Simulation summary

Cu₂HgSiTe₄ (C2) | PET-OMat-S+D3(BJ) (machine-learned potential) | energy relative to the ordered I-42m structure: 21.05 meV/atom
AlAs₂Ga₅P₄ (P3m1), under uniaxial strain of +1.6% in the [11-20] direction, other dimensions fixed | GGA-PBEsol (remark: doubtful) | electron band mass: 0.23 m_e
InAlSb2 (R3m), at 0.5 GPa | GGA-PBE | (V − V0)/V0: -1.138 %
Pb3Si3N8 (P-6) | vdW-DF2 (remark: doubtful: the gap is so narrow that the bands may be inverted) | electron band mass: 0.27 m_e
AsGaIn₂P₂ (Imm2) | MACE-MPA-0 (machine-learned potential) | compression modulus: 67 GPa
Ge₃O₉Ti₂Zr (P4/mmm) | GGA-PBEsol | ΔEf: -2.05 eV/atom
AgAlO₈V₃ (Cm) | r²SCAN | net magnetic moment μ: 0.23 μ_B/atom
Li₂Se₇SrTa₂ (I4/mmm) | GGA-PBEsol | density of states N(E) averaged over approximately EF ± 0.4 eV: 0.256 states/eV per atom
FeO₆Sr₂Ta (P4/mmm), +0.8% strain applied along the [100] axis | GGA-PBEsol | net magnetic moment μ: 0.35 μ_B/atom
pyrochlore Dy₂O₇V₂ | PBE+U | mean atomic volume: 11.8 A^3/atom
CoHf₂NiSi₂ (R3m), +1% strain applied along the [0001] axis | GGA-PBEsol | mean atomic volume: 15.7 A^3/atom
Al₂GaN₃ (P3m1), P3m1 site ordering, fraction of unlike pairs = 33% | DFT-LDA | ΔEf: -1.43 eV/atom
Cl₈Ge₃ (P2₁/c) | HSE06@PBE | calculated Eg^dir: 2.457 eV
SnPb3C2Ge2 (P3m1) | GGA-PBE | ρ: 7.483 g/cm³ | mean NN distance: 2.450 Å | length of lattice vector a: 4.114 Å | c lattice constant: 13.77 Å | avg. 1NN shell distance (Pb site): 2.430 Å
Pd2Cu (Cmcm), at 8 GPa | GGA-PBEsol | mean atomic volume: 13.1 A^3/atom
Co₆In₃LiSb₃ (P-6m2) | SevenNet-0 (machine-learned potential) | ΔEf: -0.09 eV/atom
BaHf₂O₆Sn (P4/mmm) | HSE06@PBE | calculated energy gap: 4.27 eV
ZnAl2O4 spinel (Fd-3m), +1.2% biaxial strain in the (001) plane | rSCAN | calculated energy gap: 4.66 eV
CrMoS₄ (P-6m2) | PBE+D3(BJ) (remark: without LO-TO splitting) | highest Γ-point phonon frequency: 500 cm⁻¹
Y2ScAlN4 (R-3m) | GGA-PBE | compression modulus: 180 GPa
Mo₃Se₃Te₅Zr (Pm), biaxial ε∥ = +0.75%, (001) plane | PBE+D3(BJ) | mean atomic volume: 23.3 A^3/atom
Li (Im-3m) | GGA-PBE | compression modulus: 14 GPa [experiment: bulk modulus 11.55 GPa (isothermal)]
CuIrNi₂ (P4/mmm) | MACE-MPA-0 (machine-learned potential) | mean atomic volume: 12.1 A^3/atom
ordered PtGe₀.₅Si₀.₅ (Pmc2₁), biaxial ε∥ = -1%, (001) plane | SevenNet-0 (machine-learned potential) | mean atomic volume: 16.3 A^3/atom
marcasite-type ruthenium diantimonide | r2SCAN0 | calculated energy gap: 1.39 eV [experiment: band gap 0.29 eV (marcasite, single crystal, electrical resistivity)]
LiFePO4 (Pnma) | MACE-MPA-0 (machine-learned potential) (remark: not the ground state) | mean atomic volume: 10.9 A^3/atom [experiment: volume 10.41 Å³/atom (293 K, diffraction)]
AuCu₅Sn₆ (P-3m1) | r²SCAN | length of lattice vector a: 4.177 Å | c lattice constant: 15.35 Å | ρ: 8.783 g/cm³ | mean NN distance: 2.617 Å
CoPS₃ (cobalt phosphorus trisulfide) (C2/m) | MACE-MPA-0 (machine-learned potential) (remark: doubtful: it includes the strain energy of another functional's geometry) | ΔEf: -0.22 eV/atom
ordered Mg₀.₅Zn₀.₅O (Cm) | GGA-PBEsol | relative energy taking the Cm atomic ordering with 56% unlike-species pairs as zero: 0.680 meV/atom
GeSi3 (Cm), +1.5% uniaxial strain along [100], other dimensions held | Tersoff (force field) | strain energy: 2.448 meV/atom | uniaxial stress σ (positive in tension): 2.525 GPa
cubic trivanadium silicide | LAK | mean atomic volume: 13.3 A^3/atom [experiment: volume 13.03 Å³/atom (diffraction)]
C7Si5 (P3m1) | SevenNet-l3i5 (machine-learned potential) (remark: without LO-TO splitting) | highest Γ-point phonon frequency: 1148 cm⁻¹